Computed values

Within DFT (r2SCAN), LuAgGe (space group P-62m) is found to have a calculated band-gap energy of 0.00 eV.
Sr3Ta4O12 (space group Im-3) was studied in DFT (r2SCAN), where its calculated band-gap energy equals 0.00 eV.
CuAu2NbTe4 (space group P-42m) was studied in an optimally tuned hybrid with spin-orbit coupling, where its calculated band-gap energy equals 1.28 eV.
Sc2Se3 (space group Fddd) was studied in r2SCAN+rVV10, where its calculated band-gap energy equals 0.89 eV. Experimentally, Sc2Se3 (Fddd) has a band gap of 2.13 eV.
Ti2N2F (space group I4/mmm) was studied in DFT (r2SCAN), where its calculated band-gap energy equals 0.00 eV.
Within hybrid DFT (HSE06), rock-salt SnSe (space group Fm-3m) (remark: without spin-orbit coupling) is found to have a calculated band-gap energy of 0.00 eV. Measurements on SnSe (orthorhombic GeS type, Pnma) find a band gap of 0.9 eV.
Within DFT (r2SCAN), Cd2MnTe3 (space group I-4m2) is found to have a calculated band-gap energy of 1.70 eV.
TiW7 (space group P4/mmm) was studied in DFT (r2SCAN), where its calculated band-gap energy equals 0.00 eV.